Mn<sub>2</sub>SeTe (P3m1, no. 156), keeping the Zn<sub>2</sub>SeTe lattice | HSE06 | highest spin magnetic moment among all atomic sites: 4.428 Bohr magnetons
Sr2Cr5C4 (C2/m) | PBE | highest spin magnetic moment among all atomic sites: 2.310 Bohr magnetons
Y<sub>9</sub>Fe<sub>10</sub>Si<sub>10</sub> (Immm, no. 71) | PBE | highest spin magnetic moment among all atomic sites: 2.150 Bohr magnetons
monoclinic MnSb<sub>2</sub>S<sub>4</sub>, ε<sub>biax</sub> = -0.75% in the (001) plane | r2SCAN+rVV10 | highest spin magnetic moment among all atomic sites: 4.382 Bohr magnetons | strain energy: 0.678 meV atom⁻¹ | average in-plane stress (σ<sub>xx</sub> + σ<sub>yy</sub>)/2 (tensile > 0): -0.624 GPa
Heusler MoCo2Si (Fm-3m) | PBEsol (remark: doubtful) | highest spin magnetic moment among all atomic sites: 0.973 Bohr magnetons
Eu<sub>6</sub>Pt<sub>13</sub>Al<sub>4</sub> (Im-3m, no. 229) | PBE+U | highest spin magnetic moment among all atomic sites: 6.690 Bohr magnetons
MnSe2O6 (P21/c), +3% uniaxial strain along [001] | r2SCANh | highest spin magnetic moment among all atomic sites: 2.910 Bohr magnetons
FeReO<sub>5</sub> (P4/n, no. 85) | r2SCAN | highest spin magnetic moment among all atomic sites: 4.000 Bohr magnetons
manganese dioxide (MnO<sub>2</sub>) (P4<sub>2</sub>nm, no. 102), [110] axis strained uniaxially by -0.5% | mBJ | highest spin magnetic moment among all atomic sites: 2.520 Bohr magnetons; vs experiment: unstrained MnO2 (rutile, P42/mnm): ordered moment = 2.34 μB (for Mn, neutron scattering)
YCo<sub>9</sub>Si<sub>2</sub> (I4<sub>1</sub>/amd, no. 141) | PBE | highest spin magnetic moment among all atomic sites: 1.120 Bohr magnetons
CeC<sub>3</sub>O<sub>6</sub>H<sub>3</sub> (R3m, no. 160) | HSE06 | highest spin magnetic moment among all atomic sites: 0.977 Bohr magnetons
Gd<sub>2</sub>Pt<sub>6</sub>Al<sub>2</sub>P (Amm2, no. 38) | PBE+U | highest spin magnetic moment among all atomic sites: 6.900 Bohr magnetons
BaFe<sub>2</sub>S<sub>4</sub> (P6<sub>3</sub>22, no. 182) | PBE | highest spin magnetic moment among all atomic sites: 2.974 Bohr magnetons
NaFe<sub>6</sub>Ag<sub>4</sub> (Fddd, no. 70) | PBE | highest spin magnetic moment among all atomic sites: 2.740 Bohr magnetons
Nd<sub>2</sub>AlGaO<sub>6</sub> (R-3, no. 148) | PBEsol | highest spin magnetic moment among all atomic sites: 2.831 Bohr magnetons
CdMnZnSe<sub>3</sub> (Imm2, no. 44) | LDA (remark: not the ground state) | highest spin magnetic moment among all atomic sites: 4.535 Bohr magnetons
Rb<sub>3</sub>CuMnO<sub>4</sub> (Cmcm, no. 63) | PBE+U | highest spin magnetic moment among all atomic sites: 3.790 Bohr magnetons
Lu<sub>5</sub>Fe<sub>2</sub>B<sub>7</sub> (Cmmm, no. 65) | PBE | highest spin magnetic moment among all atomic sites: 0.000 Bohr magnetons
ferrous sulfate (FeSO<sub>4</sub>) (Pnma, no. 62), [001] axis strained uniaxially by +3% | B3LYP | highest spin magnetic moment among all atomic sites: 3.680 Bohr magnetons; vs experiment: unstrained FeSO4 (CrVO4 type, Cmcm): ordered moment = 4.1 μB (for Fe)
CsCuVN2 (P-4m2), on the lattice of RbCuVN2 | PBEsol (remark: doubtful) | highest spin magnetic moment among all atomic sites: 0.333 Bohr magnetons
NiPt (R-3m, no. 166), ferromagnetic (11-20) sheets with alternating magnetization | PBE | highest spin magnetic moment among all atomic sites: 0.360 Bohr magnetons | total energy minus that of the run with ferromagnetic starting moments: 72.26 meV per Ni atom; vs experiment: Ni0.5Pt0.5 (alloy, Fm-3m): ordered moment = 0.28 μB (for Ni, magnetic diffuse neutron scattering)
CeLaTa<sub>2</sub>Se<sub>2</sub> (P4mm, no. 99), keeping the CeLaTa<sub>2</sub>Te<sub>2</sub> lattice | LDA | highest spin magnetic moment among all atomic sites: 0.000 Bohr magnetons
LuFe<sub>2</sub>O<sub>4</sub> (C2/m, no. 12), ε<sub>biax</sub> = +1% in the (001) plane | PBE | highest spin magnetic moment among all atomic sites: 3.596 Bohr magnetons | strain energy: 1.373 meV atom⁻¹ | average in-plane stress (σ<sub>xx</sub> + σ<sub>yy</sub>)/2 (tensile > 0): 2.065 GPa
ferric oxide (Fe<sub>2</sub>O<sub>3</sub>) (R-3c, no. 167) | PBE+U | highest spin magnetic moment among all atomic sites: 4.290 Bohr magnetons; vs experiment: Fe2O3 (α, corundum, R-3c): ordered moment = 5 μB (for Fe)